| Crystal | Space group | System | Theory | Atomic volume [Å³ per atom] | experiment |
|---|---|---|---|---|---|
| tetragonal platinum(II) sulfide | - | - | DFT (LDA) | 18 | volume 18.36 Å³/atom (diffraction) |
| zinc-blende boron arsenide | - | +1.5% biaxial strain parallel to (001) | GFN1-xTB (tight binding) | 13 | unstrained BAs (F-43m): volume 13.63 Å³/atom (diffraction) |
| ordered Si0.5Sn0.5 | R-3m, #166 | - | DFT-PBEsol | 27 | - |
| Pd2CaP2 | I4/mmm, #139 | - | DFT-PBEsol | 16 | - |
| SrGaGeH | P3m1 | - | DFT (LDA) | 18 | - |
| Heusler AlPd2Hf | - | external pressure of 8 GPa | PET-OMAD-S (machine-learned potential) | 15 | - |
| rock-salt indium nitride | Fm-3m, #225 | - | DFT-r2SCAN | 13 | InN (P63mc): volume 15.39 Å³/atom (diffraction) |
| cobalt monoboride | Pnma, #62 | - | DFT-PBEsol | 8 | volume 7.86 Å³/atom (diffraction) |